DFT results

We ran BEEF-vdW on corundum-type Cr₂O₃ and found that its bulk modulus is 197 GPa. In the lab, it shows a bulk modulus of 224 GPa (corundum).
When natisite-type Li₂TiGeO₅ (r2SCAN-optimized structure) is calculated with r²SCAN with independent particles and HSE06's gap, at 589 nm, the refractive index is 1.86 and the birefringence is 0.0843.
When orthorhombic ZnGeN₂ (Pna2₁, no. 33) (r2SCAN-optimized structure) is calculated with G0W0 from PBE, the calculated band gap is 3.2 eV. Experiment gives it a band gap of 3.3 eV (orthorhombic, direct).
When wurtzite CdSe is calculated with B3LYP, the elastic constant C33 is 76.1 GPa, the elastic constant C44 is 14.4 GPa and the elastic constant C66 is 16.1 GPa. When CdSe (P63mc) is measured, the C33 is 83.55 GPa (hexagonal, single crystal, 298 K), the C44 is 13.17 GPa (hexagonal) and the C66 is 14.3 GPa (hexagonal, 298 K, ultrasound).
When L21 Pd₂TiIn is calculated with optB86b-vdW, the volume is 16 Å³/atom.
When rock salt CaSe (Fm3̄m, no. 225) is calculated with vdW-DF-cx, the elastic constant C33 is 120 GPa, the elastic constant C44 is 27.3 GPa and the elastic constant C66 is 27.3 GPa.
We ran HSE06, corrected for spin-orbit coupling on KIO4 (I41/a) and found that its calculated band gap is 4.6 eV.
We ran HSE06 hybrid DFT on L12 Pd₃Sn (Pm3̄m, no. 221) and found that its volume is 16 Å³/atom. Experimentally, Pd3Sn (Pm-3m) has a volume of 15.71 Å³/atom (diffraction).